Simulation summary

| compound | symmetry | case | theory | result | experimental value |
|---|---|---|---|---|---|
| FeB (iron monoboride) | Pnma | spins up-up-down-down | MS1 | largest local magnetic moment (spin contribution) 1.438 μB; energy referenced to the calculation started from parallel spins 47.77 meV per Fe atom | FeB (Pnma): ordered moment = 1.1 μB (for Fe, 4 K, magnetisation) |
| cubic Mn3B7O13Br | - | spins 120° order | DFT (PBEsol) | largest local magnetic moment (spin contribution) 4.061 μB; E − E(FM start) -2.232 meV per Mn atom | - |
| V2Pt3S4Se6 | P3m1 | +1.5% biaxial strain in the (0001) plane, other dimensions held | HSE06+D3(BJ) | largest local magnetic moment (spin contribution) 1.389 μB | - |
| KFeO6Cl | P312 | at 5 GPa | MS2 | largest local magnetic moment (spin contribution) 1.566 μB | - |
| CuSO4 (copper sulfate) | I-4 | - | DFT (PBEsol) | largest local magnetic moment (spin contribution) 0.619 μB | CuSO4 (Pnma): ordered moment = 1 μB (powder, for Cu, neutron diffraction) |
| CrAlF6 | Fm-3m | - | LDA+U | largest local magnetic moment (spin contribution) 2.781 μB | - |
| KCrS2O8 | P-3 | - | hybrid DFT (HSE06) | largest local magnetic moment (spin contribution) 2.849 μB | - |
| CoPtBr6 | C2/m | spins alternating (110) planes | PBEsol+SOC | largest local magnetic moment (spin contribution) 2.359 μB; largest magnitude of the atomic orbital moment μL 0.214 μB | - |
| Sn2NiF6 | P-3 | spins alternating (0001) planes | rVV10 | largest local magnetic moment (spin contribution) 1.674 μB; ΔE relative to the ferromagnetic (FM) start -0.12 meV per Ni atom | - |
| PbMnMgF6 | P312 | - | DFT (PBEsol) | largest local magnetic moment (spin contribution) 4.535 μB; magnetocrystalline anisotropy energy (MAE, easy axis positive) -0.006 meV/atom; volumetric magnetocrystalline anisotropy Kmc (positive for easy axis, negative for easy plane) -0.071 MJ/m³; mL (most magnetic element) 0.001 μB | - |
| CaTiBr5 | C2/c | - | vdW-DF2 | largest local magnetic moment (spin contribution) 0.940 μB | - |
| BaLa2FeO6 | R-3 | - | DFT (PBEsol) | largest local magnetic moment (spin contribution) 1.759 μB | - |